Calculated properties

InGaSe3, 2D slab, +1% in-plane uniaxial strain perpendicular to the shortest lattice vector by GGA-PBEsol => calculated E_g^dir 0.415 eV
cubic rhenium(VI) oxide by GGA-PBE => lattice constant a 3.770 Å, volumetric mass density 7.256 g/cc, mean nearest-neighbour (NN) spacing 1.885 Å [experiment: a = 3.734 Å (simple cubic), density = 7.43 g/cm³]
Mg7La (space group P4/mmm), biaxially strained by +1% in the (001) plane by SevenNet-l3i5 (machine-learned potential) => strain-induced change in total energy 0.224 meV per atom, mean in-plane stress (negative in compression) 0.138 GPa
ordered HgSe0.5Te0.5 (space group P-4m2) by GGA-PBEsol => mean atomic volume 32 Å3/atom
inverse trirutile Cr2TeO6, biaxially strained by -0.75% in the (001) plane by GGA-PBE (remark: not the ground state) => net magnetization 0.7 μ_B/atom
WNi (space group P4/mmm), biaxially strained by +1.6% in the (001) plane by GGA-PBEsol => mean atomic volume 13 Å3/atom
WMo3SeTe7 (space group P3m1), +0.75% biaxial strain in the (0001) plane by r²SCAN+rVV10 => conduction-band effective mass 0.47 m_0
Hf2Zr3Ti3N8 (space group P2/m), biaxially strained by -4.5% in the (001) plane by GGA-PBEsol => mean atomic volume 10 Å3/atom
AlB3N4 (space group Pmm2), under 1.5 GPa pressure by vdW-DF2 => calculated E_g 3.1 eV
B2 AuCd, biaxially strained by +2.4% in the (001) plane by GGA-PBEsol => N(E) within ~0.2 eV of E_F 0.245 states/eV per atom, average Fermi velocity 14.96 10⁵ m/s
K4ZnP2 (space group R-3m), +1% equibiaxial strain in (0001), other strain components zero by GGA-PBEsol (remark: without LO-TO splitting) => ω_max(Γ) 412 cm-1 [experiment: unstrained K4ZnP2 (R-3m): highest zone-centre phonon = 415 cm⁻¹ (powder, far-infrared absorption)]
AgCuGeSe3 (space group Cm) by SevenNet-l3i5 (machine-learned potential) => E_form -0.2 eV atom⁻¹